Calculated properties

Compound; Space group; System; Theory; Remark; Result; lab value
Ta2WSe4Te2; P3m1; I substituting for Se (site 2 of 4), 1 in 16; r2SCAN+SOC; doubtful: the cells may differ in a second way, such as a distortion that only some of them made, so their differences needn't come from the stated change; density of states within about 0.4 eV of the Fermi level 0.365 states/eV per atom; -
Al6CoCu2Ni3; P4mm, tetragonal; substitutional Hg impurity at the Al site (Hg_Al) (site 2 of 6), 16.7% Hg doping; r2SCAN; -; "density of states within about 0.4 eV of the Fermi level 0.337 states/eV per atom; spin polarisation near the Fermi level 4.57 %; net spin moment of the cell 0.593 μB; largest spin moment on one atom 0.690 μB"; -
Ba2Pt3; C2/c, monoclinic; neutral vacant Pt site (Va_Pt) (site 2 of 2), 30-atom simulation cell; HISS; -; density of states within about 0.4 eV of the Fermi level 0.250 states/eV per atom; -
Al2Pd; Fm-3m, cubic; -; HSE06; -; density of states within about 0.4 eV of the Fermi level 0.328 states/eV per atom; -
calcium metagermanate perovskite; Pnma, orthorhombic; substitutional K impurity at the Ca site (K_Ca), 25% K doping; HSE06; doubtful; net spin moment of the cell 0.997 μB; -
La2Cu4AsP3; Amm2; -; r2SCAN; -; "density 6.657 g/cm³; mean distance to the nearest neighbour 2.516 Å; lattice constant a 5.566 Å; lattice constant b 5.563 Å; lattice constant c 11.28 Å; mean distance from P to its 4 nearest neighbours 2.348 Å"; -
C3Ti2Zr(100) surface; I4/mmm, tetragonal; 9.4 Å thick film; r2SCAN; -; surface energy 3.41 J/m²; -
ordered Zr0.5Ti0.5As(11-20) surface; P-3m1, trigonal; 5.5 Å thick film; SG4; doubtful: it includes the strain energy of another functional's geometry; surface energy 1.68 J/m²; -
Ta2WCN2; P3m1; neutral N vacancy (next to 3 Ta and 3 W), 24-atom cell; r2SCAN+rVV10; -; density of states within about 0.4 eV of the Fermi level 0.283 states/eV per atom; -
SbSc3Se2; C2/c, monoclinic; substitutional S impurity at the Se site (S_Se) (site 1 of 2), sublattice concentration 1/12; r2SCAN+SOC; -; density of states within about 0.4 eV of the Fermi level 0.510 states/eV per atom; -
KIBr6; P-1; -; r2SCAN; -; "lattice constant a 5.435 Å; lattice constant b 7.384 Å; lattice constant c 8.232 Å"; -
LiFeO3; P1; Ru substituting for Fe (site 2 of 2), 1 in 6; r2SCAN; not the ground state; "lattice constant a 4.798 Å; lattice constant b 4.864 Å; lattice constant c 5.111 Å; mean distance from the doped site to its 6 nearest neighbours 1.915 Å; change in volume per atom 2.900 %"; -
ordered V3Te0.5Se0.5; Pm-3, cubic; -; HSEsol; -; density of states within about 0.4 eV of the Fermi level 0.440 states/eV per atom; -
NiRu4Y5(101) surface; P4/mmm, tetragonal; 6.6 Å thick film; HSE06; -; density of states within about 0.2 eV of the Fermi level 0.583 states/eV per atom; -
Pt5S3Se6Te; P3m1, trigonal; neutral Li in an interstitial position (Li_i), supercell size: 45 atoms, reference: pure elements; SOGGA11; doubtful: it includes the strain energy of another functional's geometry; formation energy -2.31 eV; -
CuHf5Rh4; P4/mmm, tetragonal; -; PBEsol; -; density of states within about 0.4 eV of the Fermi level 0.794 states/eV per atom; -
H8Se3Sr8Te; C2/m, monoclinic; -; PBEsol; doubtful: it relaxed to a cell whose proportions differ from the given one's by over 8%; formation energy -1.11 eV per atom; -
SnVW; I4/mmm, tetragonal; -; PBEsol; -; "elastic constant C33 227.8 GPa; elastic constant C44 66.27 GPa; Poisson's ratio (Hill average) 0.319; longitudinal speed of sound in a polycrystal 4.656 km/s; transverse speed of sound in a polycrystal 2.402 km/s; elastic Debye temperature 307.9 K"; -
CaGa6Ni3Pd; Amm2, orthorhombic; -; HSE06; -; formation energy -0.50 eV per atom; -
TaWCr2; Fm-3m; (110) surface, 8.6 Å film; PBEsol; -; surface energy 3.31 J/m²; -
Ba6IrPt(11-20) surface; R-3, rhombohedral; 11.4 Å thick film; HSE06; -; work function 2.22 eV; -
Hg2InRbTe4(010) surface; I222, orthorhombic; 4.4 Å thick film; HISS+SOC; -; theoretical smallest direct gap 3.038 eV; -
zinc diphosphide(100) surface; Pna2_1, orthorhombic; 13.8 Å thick film; r2SCAN+D3(BJ); -; surface energy 0.80 J/m²; -
rock-salt tin monoselenide(110) surface; Fm-3m, cubic; 10.5 Å thick film; revTPSS; -; theoretical band gap 0.00 eV; bulk SnSe (orthorhombic GeSe-type, Pnma): band gap 0.92 eV